First-principles data

compound & space group & system & functional & remark & result & experiment \\
\hline
tetragonal Cs4Sn3PbI12 & No. 87 & - & PET-MAD-S 1.6 (machine-learned potential) & - & bulk modulus 16 GPa & - \\
A15 Zr3Sn & No. 223 & - & DFT-PBEsol & - & lattice constant a 5.567 Å & a = 5.634 Å (beta-W type, Guinier X-ray diffraction) \\
W2SSe3 & P-3m1 & neutral W-on-Se antisite (site 1 of 3), 36-atom cell, from the pure elements & rev-vdW-DF2 & - & formation enthalpy 5.78 eV & - \\
YInScAlN4 & Cm & - & DFT-PBE & - & direction-averaged optical dielectric constant 6.461; directionally averaged long-wavelength refractive index 2.542 & - \\
trigonal HfSSe & No. 156 & isolated sheet, 1L nanosheet & DFT (LDA) & doubtful & valence band maximum below the vacuum level 5.78 eV & - \\
monoclinic ordered Zr0.5Ti0.5O2(001) surface & No. 13 & d_slab = 5.2 Å & DFT-PBE & - & conduction band minimum below the vacuum level 3.24 eV & - \\
Zr2Ti2CN3 & R-3m & - & DFT-PBEsol & - & electronic density of states near the Fermi level (within about 0.4 eV) 0.324 states/eV per atom & - \\
trigonal ordered Zr0.5Ti0.5SSe & No. 156 & As-on-Se substitution (next to 3 Zr), biaxial ε∥ = -3% on (0001), 25% As & GFN1-xTB (tight binding) & doubtful: it relaxed to a cell whose proportions differ from the given one's by over 8% & computed gap between the highest occupied and lowest unoccupied levels 0.000 eV & - \\
SnGe3S2Se2 & Pm & sheet, 2 layers & HSE06@PBE & doubtful & valence band maximum below the vacuum level 5.15 eV & - \\
3R-molybdenum ditelluride & No. 160 & isolated sheet, 1L nanosheet & rSCAN & - & conduction band minimum below the vacuum level 3.93 eV & MoTe2 (P63/mmc): electron affinity = 4.14 eV (film, 5.6 nm, UPS valence edge combined with the Tauc gap) \\
tetragonal lanthanum aluminate & No. 140 & neutral La vacancy, supercell of 40 atoms & DFT-PBE & doubtful: the moment doesn't fit the electron count, so bands are partly filled on this k-mesh & total magnetization of the cell 1.277 μ_B; maximum site-projected spin moment 0.063 μ_B & - \\
TaTe2 & P63/mmc & sheet, 1 layer & PBE+D3(BJ) & - & WF 4.42 eV & - \\
Si2CGe & R3m & (11-20) surface, 5.1 Å film & DFT-PBE & - & avg. NN distance rNN 2.001 Å; geometric slab thickness excluding atomic radii 4.774 Å; separation of the closest pair of atoms 1.806 Å & - \\
tetragonal CdZn2S3(100) surface & No. 119 & d_slab = 5.9 Å & HSE06@PBE & - & computed band-gap energy 2.97 eV & - \\
hexagonal Cu6GaSn & No. 187 & Hg-on-Ga substitution, 1 in every 6 substituted & PET-OMAD-S (machine-learned potential) & - & substitutional energy 0.54 eV & - \\
orthorhombic AuHg3O2 & No. 51 & - & DFT (LDA) & - & computed band-gap energy 0.00 eV & - \\
ordered Ga0.5Al0.5N & - & (11-20) slab, thickness: approx. 8 Å & HSE06@PBE & - & valence band maximum below the vacuum level 6.58 eV & - \\
3R-WSe2 & R3m & - & PET-OMat-S+D3(BJ) (machine-learned potential) & - & volume 20.0 Å^3/atom & WSe2 (P63/mmc): volume = 20.15 Å³/atom (diffraction) \\
tetragonal sodium iron arsenide(100) surface & No. 129 & d_slab = 7.7 Å & DFT (r2SCAN) & doubtful: it includes the strain energy of another functional's geometry & surface energy per unit area 1.19 J m⁻² & - \\
tetragonal ordered Hf2Al0.5Ga0.5 & No. 97 & - & AM05 & - & electronic density of states near the Fermi level (within about 0.4 eV) 0.962 states/eV per atom & - \\
monoclinic LaScTaNbO8 & No. 5 & - & DFT (LDA) & doubtful & harmonic average of the effective mass of holes over crystal directions 2.095 m0 & - \\
rhombohedral ordered Sr0.5Ca0.5S0.5Te0.5 & No. 160 & neutral S vacancy, 28 atoms per supercell, pure elements as reference & MACE-MPA-0+D3(BJ) (machine-learned potential) & - & formation enthalpy 5.17 eV & - \\
monoclinic SbP2 & No. 11 & isolated sheet, 1L nanosheet & PBE+D3(BJ) & - & avg. NN distance rNN 2.388 Å; out-of-plane distance between the outermost atoms 3.046 Å; lattice constant a 3.582 Å; b lattice parameter 7.931 Å & - \\
rhombohedral Zr3CN(0001) surface & No. 148 & d_slab = 5.3 Å & DFT-PBE & - & electronic density of states near the Fermi level (within about 0.2 eV) 0.760 states/eV per atom & - \\